Simulation summary

With DFT (PBE), we obtain for ordered Hf0.25Zr0.75S2 [P-43m] a theoretical E_g^dir of 0.965 eV.
With GW (G₀W₀@PBEsol), we obtain for rhombohedral TiBaO3 [R3m] (+2% uniaxial strain along [0001]) a theoretical E_g^dir of 4.910 eV. When unstrained TiBaO3 (P4mm) is measured, the smallest direct gap is 3.05 eV (298 K, optical absorption).
With HSE06@PBE, we obtain for ordered MoS0.25Se1.75 [P3m1] (-1.2% biaxial strain in the (0001) plane) a theoretical E_g^dir of 1.743 eV.
Calculations on LaLuTaNbO8 [P2] (-1% biaxial strain in the (010) plane) with LAK yield a theoretical E_g^dir of 4.290 eV.
Calculations on Ge2CO2 [I-4m2] (+0.5% biaxial strain in the (001) plane) with PBE0@PBE yield a theoretical E_g^dir of 3.448 eV.
Calculations on ScB5N6 [P-62m] (on the lattice of AlB5N6) with revTPSS yield a theoretical E_g^dir of 2.045 eV.
Calculations on a two-dimensional structure of PtSnSe2S2 (+1.5% biaxial strain in its plane) with HSE06@PBE yield a theoretical E_g^dir of 1.902 eV.
With GW (G₀W₀@PBE), we obtain for MgGeN2 [P3m1] a theoretical E_g^dir of 0.792 eV. Measurements on MgGeN2 (Pna21) find a band gap of 4.28 eV (film, optical transmittance).
With GW (G₀W₀@PBE), we obtain for ZrGeO4 [P-4m2] a theoretical E_g^dir of 2.316 eV.
With WC, we obtain for SnTl2F6 [P-3m1] (on the lattice of Cs2SnF6) a theoretical E_g^dir of 4.582 eV.
Calculations on ordered CdS0.5Se0.5 [P-6m2] (+1.2% biaxial strain in the (0001) plane) with r2SCAN meta-GGA yield a theoretical E_g^dir of 0.696 eV.
With HSE06@PBE, we obtain for WSeTe [P63mc] a theoretical E_g^dir of 1.752 eV.